DFT results

formula; space group; system; experiment; theory; remark; result
Au4B; R-3m; -2.4% biaxial strain in the (0001) plane; -; DFT (r2SCAN); -; "a-axis length 5.923 angstrom; crystal density 16.50 g/cc; mean nearest-neighbour distance 2.350 angstrom; shortest bond length from B to its first coordination sphere 2.210 angstrom; maximum first-shell B–neighbour separation r_max 2.233 angstrom; out-of-plane strain normal to (0001) 3.447 %"
Zr3Ir2PdGaAl2; Amm2; -; -; MS-PBEl; -; "power reflection coefficient at 589 nm 55.40 %; index of refraction at 589 nm 3.968; imaginary refractive index (589 nm) 3.303; index of refraction at 193 nm 1.318; imaginary refractive index (193 nm) 2.232"
trigonal HgInTeI; P3m1; biaxially strained by -0.8% in the (0001) plane; -; DFT-LDA; -; calculated minimum direct band gap 0.643 eV
hexagonal Cu3Sn; P6_3/mmc; -; Cu3Sn (Cmcm): volume 14.27 Å³/atom (293 K, diffraction); OFR2; -; mean atomic volume 13.9 Å^3/atom
cubic Sr2Au6Sn; Fm-3m; -; -; DFT (r2SCAN); -; mean atomic volume 23.9 Å^3/atom
rhombohedral GaBN2; R3m; -; -; GW (G0W0@PBEsol); -; calculated band gap Eg 4.09 eV
cubic Cs2SiH6; Fm-3m; +1% strain applied along the [001] axis; -; PET-OMAD-S (machine-learned potential); -; "strain energy per atom 0.091 meV per atom; σ (uniaxial, tension positive) 0.187 GPa"
orthorhombic Zn2PtO4; Imma; 62% unlike-species pairs, Imma ordering; -; DFT (r2SCAN); -; "crystal density 8.388 g/cc; mean nearest-neighbour distance 2.028 angstrom; a-axis length 6.117 angstrom; cell parameter along the b axis 8.099 angstrom; cell parameter along the c axis 6.232 angstrom"
tetragonal Mo5Mn3; P4/mmm; -; -; PET-OMat-S (machine-learned potential); -; K0 163 GPa
tetragonal ordered In0.8Ga0.2N; I4/m; -0.8% strain applied along the [100] axis; In0.8Ga0.2N (alloy, P63mc): band gap 0.98 eV (film, 10 K, photoluminescence); hybrid DFT (HSE06); -; calculated band gap Eg 1.30 eV
rhombohedral Sc5InGaN7; R3m; -; -; PET-OMat-S (machine-learned potential); -; heat of formation -1.36 eV/atom
tetragonal Sc3Pd2Ag; P4/mmm; -; -; mBEEF; -; density of electronic states g(E) within roughly 0.2 eV on either side of the Fermi level 0.650 states/eV per atom
orthorhombic Ti5Pt; Cmmm; +3% strain applied along the [010] axis; -; DFT (r2SCAN); -; "a-axis length 4.364 angstrom; cell parameter along the b axis 14.18 angstrom; cell parameter along the c axis 3.227 angstrom; crystal density 7.226 g/cc; mean nearest-neighbour distance 2.726 angstrom; shortest bond length from Ti to its first coordination sphere 2.713 angstrom"
monoclinic MoIr3Co2; C2/m; -; -; MACE-MPA-0 (machine-learned potential); -; mean atomic volume 13.5 Å^3/atom
hexagonal La3IrNi2Pb3; P-62m; biaxially strained by -2.25% in the (0001) plane; -; BLYP; -; density of electronic states g(E) within roughly 0.2 eV on either side of the Fermi level 0.537 states/eV per atom
PbCdF4; P4/mmm; at 15 GPa; -; DFT (r2SCAN); -; calculated minimum direct band gap 4.434 eV
trigonal CuAuBiSn2; P3m1; -; -; DFT-LDA; -; K0 77 GPa
cubic FePd7; Fm-3m; biaxially strained by +0.75% in the (110) plane; -; DFT (PBEsol); -; "crystal density 11.54 g/cc; mean nearest-neighbour distance 2.705 angstrom; shortest bond length from Fe to its first coordination sphere 2.705 angstrom; maximum first-shell Fe–neighbour separation r_max 2.744 angstrom; out-of-plane strain normal to (110) -0.679 %"
rhombohedral GaAl2B2As5; R3m; -; -; GW (G0W0@r2SCAN); -; "strong-absorption onset (α = 10 μm⁻¹) 3.007 eV; power reflection coefficient at 589 nm 28.75 %; index of refraction at 589 nm 3.309; imaginary refractive index (589 nm) 0.084; index of refraction at 193 nm 2.045; imaginary refractive index (193 nm) 3.240"
monoclinic C10H4F3NO2S; P2_1/c; P = 2 GPa; -; r2SCAN+D3(BJ); -; "maximum first-shell F–neighbour separation r_max 1.353 angstrom; relative change in volume ΔV/V0 -10.42 %"
rhombohedral Ac2SeH4; R-3m; keeping the Ac2SH4 lattice; -; DFT (PBEsol); -; "VRH shear modulus G 39.22 GPa; Young's modulus (Voigt–Reuss–Hill average) 101.0 GPa; elastic tensor component C11 150.6 GPa; elastic tensor component C12 54.69 GPa; elastic tensor component C13 42.43 GPa"
monoclinic KGaSiS4; C2; -; -; DFT (PBEsol); -; mean atomic volume 25.4 Å^3/atom
monoclinic Zn4S2SeTe; Pm; -; -; hybrid DFT (HSE06); -; "calculated minimum direct band gap 1.657 eV; hole effective mass (harmonic mean over directions) 0.335 m_e"
trigonal ScAl6GaN8; P3m1; +1.2% strain applied along the [0001] axis; -; DFT (PBEsol); -; mean atomic volume 11.1 Å^3/atom
rhombohedral ordered YP0.8Sb0.2; R-3m; biaxially strained by -1.5% in the (10-10) plane; -; DFT (PBEsol); -; mean atomic volume 22.7 Å^3/atom
orthorhombic Cs4Ge2Cl4IBr3; Amm2; -; -; MGGAC; doubtful; imaginary refractive index (193 nm) 0.459
rhombohedral B5PAs3Sb; R3m; biaxially strained by +1% in the (10-10) plane; -; hybrid DFT (HSE06); -; "calculated minimum direct band gap 2.274 eV; strain energy per atom 3.048 meV per atom; mean in-plane stress (negative in compression) 3.489 GPa"
orthorhombic Ti2BN; Cmcm; -; -; DFT (r2SCAN); -; mean atomic volume 10.1 Å^3/atom
hexagonal LaPt2Ga; P6_3/mmc; -; -; BLYP; -; mean atomic volume 22.2 Å^3/atom
rhombohedral Sr3Ca5Ni2S12; R32; biaxially strained by -0.8% in the (11-20) plane; -; DFT (PBEsol); doubtful: the gap is so narrow that the bands may be inverted; electron effective mass m* 0.52 m_e
monoclinic Hf2ZrTiO8; C2/m; -; -; CAM-B3LYP; -; calculated minimum direct band gap 7.275 eV
rhombohedral ZrSn2S3Se3; R3; -; -; rev-vdW-DF2; -; heat of formation -0.73 eV/atom